DFT results

ReO3-type tungstia
functional: PBEsol
theoretical bandgap energy: 0.5 eV
observed: WO3 (P21/c): band gap 2.62 eV

TaMo3As4 [Cmc2_1], strained +4.5% in shear between [001] and [010]
functional: vdW-DF-cx
theoretical bandgap energy: 0.0 eV

cadmium metastannate (CdSnO3) [C2/m], -3% (010) biaxial strain, out-of-plane dimension fixed
functional: PBE
theoretical bandgap energy: 0.5 eV
observed: unstrained CdSnO3 (Pnma): band gap 3.0 eV (powder)

ordered Hf0.25Zr0.75O2 [I-42m]
functional: PBE0
theoretical bandgap energy: 6.6 eV

ordered CoGe0.25Si0.75 [P2_1], uniaxial ε_[010] = +3.6%, ε⊥ = 0
functional: r2SCAN+rVV10
theoretical bandgap energy: 0.0 eV

SnSeTe [R3m]
functional: LDA
theoretical bandgap energy: 0.0 eV

beta-Ge3N4 [P63/m]
functional: r2SCAN
theoretical bandgap energy: 2.6 eV

Hf2TiN3 [C2/m]
functional: revTPSS
theoretical bandgap energy: 0.0 eV

NbCr2CN2 [P3m1], with the lattice vectors of NbW2CN2
functional: r2SCAN
remark: doubtful
theoretical bandgap energy: 0.0 eV

ordered In0.75Al0.25P0.5As0.5 [Cm], biaxial ε∥ = +1.5%, (100) plane
functional: HSE06@PBE
theoretical bandgap energy: 1.2 eV

tricalcium diphosphide (Ca3P2) [P-3m1]
functional: GW (G₀W₀@PBE)
theoretical bandgap energy: 1.9 eV

ordered SnS1.25Se0.75 [Cm], Cm atomic arrangement with 54% mixed pairs
functional: HSE06@PBE
theoretical bandgap energy: 1.3 eV
observed: SnS1.25Se0.75 (alloy, P-3m1): optical gap 1.71 eV (300 K, piezoreflectance)

La2ScAlO6 [P4/mmm], at 6 GPa
functional: PBEsol
theoretical bandgap energy: 2.7 eV

ordered In0.75Al0.25N [P3m1]
functional: GW (G₀W₀@PBE)
theoretical bandgap energy: 0.7 eV

SnPtS2Se2, 2D sheet
functional: PBEsol
theoretical bandgap energy: 1.2 eV

PbCd2ZnSe4 [P3m1]
functional: HSE06@PBE
theoretical bandgap energy: 1.7 eV

HfSnSe4, 2D sheet
functional: HSE03
remark: doubtful: the step to a band edge, which was taken from another method's bands, may not hold here
theoretical bandgap energy: 0.0 eV

ordered HgSe0.5Te0.5 [P-4m2]
functional: HSE03
theoretical bandgap energy: 0.0 eV

AgLi5AlSn [R3m], -0.8% uniaxial strain along [0001]
functional: revPBE+D3(BJ)
theoretical bandgap energy: 0.0 eV

CaCuGeSe3 [P-6]
functional: r2SCAN
theoretical bandgap energy: 0.0 eV

LaCrGe3 [P6_3/mmc], FM
functional: r2SCAN
theoretical bandgap energy: 0.0 eV
observed: LaCrGe3 (hexagonal, P63/mmc): band gap 0 eV (metallic, no gap)

ordered CaTi0.5Zr0.5O3 [P4/mmm]
functional: HSE06
theoretical bandgap energy: 3.9 eV

Nb3Mo3C4 [P4mm]
functional: LDA
theoretical bandgap energy: 0.0 eV

TiIrO4 [Cmmm], +1% uniaxial strain along [001]
functional: PBEsol
theoretical bandgap energy: 0.0 eV

Li2Bi2SO3 [Imm2]
functional: PBE+D3(BJ)
theoretical bandgap energy: 1.4 eV

ordered GaTe0.25Se0.75 [P3m1]
functional: GW (G₀W₀@PBE)
theoretical bandgap energy: 1.2 eV

wolframite-type zinc tungsten oxide, biaxial ε∥ = -0.5%, (001) plane
functional: PBEsol
theoretical bandgap energy: 2.8 eV

InGaP2 [P3m1]
functional: PBEsol
theoretical bandgap energy: 0.6 eV
observed: Ga0.5In0.5P (alloy, F-43m): band gap 1.92 eV (298 K, totally disordered alloy, near 1:1 Ga:In)

Ti2AlN [P63/mmc], -0.8% biaxial strain in the (0001) plane
functional: PW91
theoretical bandgap energy: 0.0 eV
observed: unstrained Ti2AlN (MAX phase, P63/mmc): band gap 0 eV (a metal, no gap)

Si2GeSb4 [P2_1/m]
functional: HSE03
theoretical bandgap energy: 0.0 eV

GaAlNAs [P3m1], uniaxial strain ∥ [0001]: +0.75%
functional: PBE
theoretical bandgap energy: 0.0 eV

ordered Hf0.25Zr0.25Ti0.5O2 [C222], uniaxial ε_[010] = +3%, ε⊥ = 0
functional: PBE
theoretical bandgap energy: 2.2 eV